Crystal & Space group & Case & Functional & Remark & Result & experiment \\
\hline
CuPt & P4/mmm, no. 123 & (110)-oriented surface, slab thickness = 5.9 Å & DFT-PBE & - & work function 5.23 eV & - \\
cobalt aluminide & P6$_{3}$/mmc, no. 194 & - & DFT (LDA) & - & density of states within about 0.4 eV of the Fermi level 0.857 states/eV per atom; spin polarisation near the Fermi level -25.01 %; largest spin moment on one atom 0.524 μB & - \\
R8 germanium & - & - & PET-OMAD-S (machine-learned potential) & - & volume 20.4 Å³/atom & Ge (Fd-3m): volume = 22.63 Å³/atom (diffraction) \\
HfGe2SiO8 & Cmmm & neutral O vacancy (next to 2 Ge and 1 Si), 24-atom cell, from the pure elements & SevenNet-l3i5 (machine-learned potential) & - & defect formation energy 3.54 eV & - \\
antimony sulfoiodide & Pnma, no. 62 & neutral sulfur interstitial ($\mathrm{S_{i}}$), 24-atom supercell, referenced to the pure elements & PET-OMat-S+D3(BJ) (machine-learned potential) & - & defect formation energy 1.21 eV & - \\
dhcp aluminum & P6$_{3}$/mmc, no. 194 & neutral monovacancy ($\mathrm{V_{Al}}$) (site 1 of 2), cell size N$_{atoms}$ = 48 & DFT (LDA) & doubtful & density of states within about 0.4 eV of the Fermi level 0.423 states/eV per atom & - \\
SrPbTi2O6 & P4/mmm & - & DFT-PBE & - & computed band gap 1.89 eV & Pb0.5Sr0.5TiO3 (alloy): optical gap = 3.55 eV (film) \\
CN$_{2}$Nb$_{2}$Ti & Imm2, no. 44 & (010)-oriented surface, slab thickness = 8.7 Å & DFT-PBEsol & - & surface energy 1.69 J/m2 & - \\
Ba2MgReO6 & Fm-3m & - & DFT-PBE & - & lattice constant a 8.150 Å & a = 8.085 Å (diffraction) \\
calcium indate & I4$_{1}$/amd, no. 141 & scandium dopant on a calcium site ($\mathrm{Sc_{Ca}}$), 1 out of 4 & DFT-PBEsol & - & substitution energy -0.23 eV & - \\
Ba2SnTiO6 & Amm2 & - & PBE0 & - & computed band gap 4.54 eV & - \\
alpha-tin monosulfide & - & (010)-oriented surface, slab thickness = 6.0 Å & revPBE & doubtful: it includes the strain energy of another functional's geometry & surface energy 0.29 J/m2 & - \\
vaesite (nickel disulfide) & - & chlorine dopant on a sulfur site ($\mathrm{Cl_{S}}$), 1 out of 16 & DFT-r2SCAN & doubtful: it includes the strain energy of another functional's geometry & substitution energy 0.52 eV & - \\
O$_{7}$Pb$_{2}$Rb$_{2}$Sn$_{2}$ & P$\bar{3}$, no. 147 & - & DFT-PBEsol & - & density 5.567 g/cm³; mean distance to the nearest neighbour 2.142 Å; lattice constant a 6.121 Å; lattice constant c 8.594 Å; mean distance from Rb to its 9 nearest neighbours 3.156 Å & - \\
2H-silver & - & (0001)-oriented surface, slab thickness = 11.7 Å & DFT-PBEsol & doubtful: the k-mesh, or the interpolation on it, may be too coarse & work function 4.56 eV & Ag (fcc, Fm-3m): work function = 4.26 eV \\
wurtzite GeSi & - & (11$\bar{2}$0)-oriented surface, slab thickness 11.9 Å, H-passivated & DFT (LDA) & doubtful: it includes the strain energy of another functional's geometry & surface energy relative to the bulk and H2 molecules 0.178 J/m² & - \\